DFT results

tetragonal AuHf4Rh (P4/mmm) was studied in LDA, where its V/N equals 18.5 Å^3/atom.
rhombohedral B2Ga2N3Sb (R3m) was studied in vdW-DF2, where its calculated E_gap equals 0.00 eV.
ScGe2 (Cmcm) (+2.4% uniaxial strain along [001]) was studied in PET-OMAD-S (machine-learned potential), where its E_strained − E_unstrained equals 3.792 meV/atom and its uniaxial stress (tension positive) equals 2.915 GPa.
Within CHGNet 0.3.0 (machine-learned potential), orthorhombic Cu2GeO4 (Fddd) (-1% biaxial strain in the (110) plane) is found to have a V/N of 11.1 Å^3/atom.
Within GGA-PBEsol, TiCuSiP (P4/nmm) is found to have a formation energy per atom of -0.67 eV per atom.
β-silicon nitride (-2.25% uniaxial strain along [11-20]) was studied in r²SCAN, where its V/N equals 10.3 Å^3/atom. When unstrained Si3N4 (P63/m) is measured, the volume is 10.39 Å³/atom (200 K, diffraction).
Within SCAN0, trigonal K2Mg2O7Si2 (P-31m) (at 3 GPa) is found to have a calculated direct gap Eg,dir of 8.484 eV.
Within GFN1-xTB (tight binding), trigonal C4Ge3Ti (P3m1) is found to have a mh* (harmonic average over directions) of 0.828 m_e, an arithmetic mean of the Voigt and Reuss shear moduli of 81.37 GPa, a modulus of elasticity (Hill average) of 208.4 GPa, an elastic constant C11 of 295.8 GPa and an elastic constant C12 of 105.8 GPa.
ZrVSn (I4/mmm) was studied in HSEsol+SOC, where its average DOS within approximately ±0.2 eV of the Fermi level equals 0.415 states/eV per atom.
Within r²SCAN, LiGeP (R3m) is found to have a V/N of 18.9 Å^3/atom.
tetragonal AlHf3In2 (P4/mmm) was studied in GGA-PBEsol, where its bulk modulus K equals 112 GPa.
trigonal AsGa2InN2 (P3m1) (+2.4% biaxial strain in the (10-10) plane) was studied in LDA, where its average DOS within approximately ±0.2 eV of the Fermi level equals 0.107 states/eV per atom.